Formula & Space group & Case & Method & Average volume per atom [Å³ per atom] & measured \\
\hline
Sr2AuSb & Fm-3m & - & DFT (LDA) & 28.0 & - \\
O4 Sn1 Zr1 & Cmmm, orthorhombic & - & r²SCAN+D3(BJ)-ATM & 12.5 & - \\
AuCuInGaTe4 & I-4 & - & optB88-vdW & 31.8 & - \\
VSn2S3Se3 & R3 & - & HSE06+D3(BJ) & 21.7 & - \\
ordered PbGe0.25Sn0.75 & Amm2, orthorhombic & - & MACE-MPA-0 (machine-learned potential) & 37.4 & - \\
NaP3 & R-3m & - & DFT-PBEsol & 30.4 & - \\
silver indium telluride & I-42m, tetragonal & -0.5% equibiaxial strain in (110) & PET-MAD-S 1.6 (machine-learned potential) & 34.0 & unstrained AgInTe2 (I-42d): volume = 33.02 Å³/atom (diffraction) \\
Co1 Fe1 Ni2 & P4/mmm, tetragonal & - & DFT-HSE06 & 11.3 & - \\